First-principles data

Crystal & Symmetry & System & Functional & Remark & Maximum local spin moment [μB] & experiment \\
\hline
vacancy-ordered double perovskite cesium chlorostannate & - & neutral Cl vacancy, 36-site supercell & AM05 & - & 0.355 & - \\
MoCoSi & F-43m & (110) surface, 9.8 Å film & DFT (PBEsol) & - & 0.000 & - \\
cubic AlH$_3$ (aluminum trihydride) & Fd$\bar{3}$m, no. 227 & neutral H vacancy, 64-site supercell & DFT (PBEsol) & - & 0.060 & - \\
Ta$_2$C (ditantalum carbide) & - & (10$\bar{1}$0) slab, thickness of about 8 Å, with substitution of the outermost Ta by V & DFT (PBEsol) & doubtful & 1.079 & - \\
monoclinic AgP$_2$VSe$_6$ & C2, no. 5 & atomically thin sheet, N = 2 layers & HSE03 & - & 1.966 & - \\
orthorhombic WTi$_3$O$_8$ & Cmmm, no. 65 & - & DFT (PBE) & - & 0.137 & - \\
cubic GdN (gadolinium(III) nitride) & Fm$\bar{3}$m, no. 225 & - & HSE06+D3(BJ) & - & 6.874 & GdN (Fm-3m): ordered moment 7 μB (film, 79.4 nm, for Gd, SQUID saturation magnetisation) \\
Ba2RuSnO6 & P4/mmm & - & DFT (r2SCAN) & doubtful & 1.123 & - \\